compound; space group; case; method; result; experimental value
gallium trifluoride; R-3c, rhombohedral; -; DFT (r2SCAN); electronic permittivity 2.26; -
Li3ScGeO5; P1, triclinic; -; r2SCAN+rVV10; volume 11 Å³/atom; -
ThPd; Pnma, orthorhombic; -; DFT (r2SCAN); net moment 0.0 μB/atom; -
chalcopyrite CaGeN2; -; -; DFT (r2SCAN); energy of formation -0.8 eV/atom; -
K2NiH5; P4/mmm, tetragonal; -; r2SCAN+rVV10; "density 2.10 g/cm³; energy above competing phases 22 meV/atom; cohesive energy 2.56 eV/atom; states at Fermi level 0.10 per eV per atom"; -
NaCdF3; R3c, rhombohedral; -; hybrid DFT (HSE06); theoretical least direct gap 5.62 eV; -
tetragonal β-bismuth trioxide; -; -; hybrid DFT (HSE06); theoretical least direct gap 2.68 eV; band gap 2.58 eV (β, tetragonal)
K2PtCl6-type rubidium hexachlorotellurate; -; -; r2SCAN+rVV10; energy of formation -1.6 eV/atom; formation enthalpy -1237 kJ/mol, or -1.425 eV/atom (single crystal, 298 K)
Na3Sc(BO3)2; P-1, triclinic; -; hybrid DFT (HSE06); theoretical band gap 5.5 eV; -
BaSnS2; P21/c, monoclinic; -; r2SCAN+rVV10; volume 28 Å³/atom; volume 28.57 Å³/atom (diffraction)
Mg3Pt3Sn2Ge; Imm2, orthorhombic; -; DFT (r2SCAN); "density 8.93 g/cm³; energy above competing phases 17 meV/atom; cohesive energy 4.30 eV/atom; states at Fermi level 0.42 per eV per atom"; -
BaHg(SCN)4; I-4; -; hybrid DFT (HSE06); theoretical least direct gap 3.43 eV; -
lithium sulphate; P63/m, hexagonal; -; r2SCAN+rVV10; "density 2.15 g/cm³; energy above competing phases 37 meV/atom; cohesive energy 4.57 eV/atom"; Li2SO4 (P21/c): density 2221 kg/m³, or 2.221 g/cm³
B2O3; P63/mcm; -; r2SCAN+rVV10; energy of formation -2.5 eV/atom; B2O3 (phase not stated): formation enthalpy -1272.8 kJ/mol, or -2.6383 eV/atom (298 K, crystalline)
WFeP2; P63/mmc, hexagonal; treated as non-magnetic; DFT (r2SCAN); energy of formation -0.3 eV/atom; -
Bi4Re2O13; Pc, monoclinic; -; r2SCAN+rVV10; theoretical band gap 3.2 eV; -